{"compound": "CsSr2PaO5", "space_group": "Immm", "method": "r2SCAN", "volume [Å³/atom]": 18.8}
{"compound": "PdPt2As", "space_group": "Cmcm", "method": "r2SCAN", "volume [Å³/atom]": 16.1}
{"compound": "hexagonal Pd6Sr2Sb3", "space_group": "P-62m, hexagonal", "method": "r2SCAN", "volume [Å³/atom]": 22.0}
{"compound": "orthorhombic InAg4", "space_group": "Fdd2, orthorhombic", "method": "r2SCAN", "volume [Å³/atom]": 18.2}
{"compound": "ZrTi2Pt9", "space_group": "P4/mmm", "method": "r2SCAN", "volume [Å³/atom]": 15.5}
{"compound": "monoclinic C11H10CrO3", "space_group": "P21/m, monoclinic", "method": "r2SCAN+rVV10", "volume [Å³/atom]": 9.9}
{"compound": "Zn2RhO4", "space_group": "P4122", "method": "r2SCAN", "volume [Å³/atom]": 10.9}
{"compound": "tetragonal Cu2CaBa2", "space_group": "P4/mbm, tetragonal", "method": "r2SCAN", "volume [Å³/atom]": 33.7}
{"compound": "tetragonal InCuAt4", "space_group": "I-4, tetragonal", "method": "r2SCAN+rVV10", "volume [Å³/atom]": 40.2}
{"compound": "BaAu2Sb2", "space_group": "P4/nmm", "method": "r2SCAN+rVV10", "volume [Å³/atom]": 26.4}
{"compound": "hexagonal Fe3Ta2Si", "space_group": "P63/mmc, hexagonal", "method": "r2SCAN", "volume [Å³/atom]": 13.2}
{"compound": "Ba2In2Se5", "space_group": "Pbca", "method": "r2SCAN+rVV10", "volume [Å³/atom]": 30.7, "expt.": "volume 30.57 Å³/atom (diffraction)"}
{"compound": "monoclinic Y6Ge2As3Se", "space_group": "C2/m, monoclinic", "method": "r2SCAN", "volume [Å³/atom]": 24.9}
{"compound": "monoclinic TaBaNaSe4", "space_group": "P21/m, monoclinic", "method": "r2SCAN+rVV10", "volume [Å³/atom]": 30.0}
{"compound": "orthorhombic KRbS", "space_group": "Pnma, orthorhombic", "method": "r2SCAN+rVV10", "volume [Å³/atom]": 31.6}
{"compound": "monoclinic UTl3Se4", "space_group": "P2/c, monoclinic", "method": "r2SCAN+rVV10", "volume [Å³/atom]": 30.7}
{"compound": "triclinic C24H32CdN4O14S2", "space_group": "P-1, triclinic", "method": "r2SCAN+rVV10", "volume [Å³/atom]": 9.5}
{"compound": "tetragonal CoFeYB2", "space_group": "I-4m2, tetragonal", "method": "r2SCAN", "volume [Å³/atom]": 12.0}
{"compound": "MgRu2Si", "space_group": "Fm-3m", "method": "r2SCAN", "volume [Å³/atom]": 13.2}
{"compound": "tetragonal Pd4Si", "space_group": "P4/nbm, tetragonal", "method": "r2SCAN", "volume [Å³/atom]": 15.0}
{"compound": "Ba3CaMg8", "space_group": "R3m", "method": "r2SCAN", "volume [Å³/atom]": 32.7}
{"compound": "rhombohedral Zn2Mg15Sr2", "space_group": "R-3m, rhombohedral", "method": "r2SCAN", "volume [Å³/atom]": 24.7}
{"compound": "Ti2WZn", "space_group": "P4/mmm", "method": "r2SCAN", "volume [Å³/atom]": 15.5}
{"compound": "rhombohedral AgPt2PdMg4", "space_group": "R-3m, rhombohedral", "method": "r2SCAN", "volume [Å³/atom]": 16.1}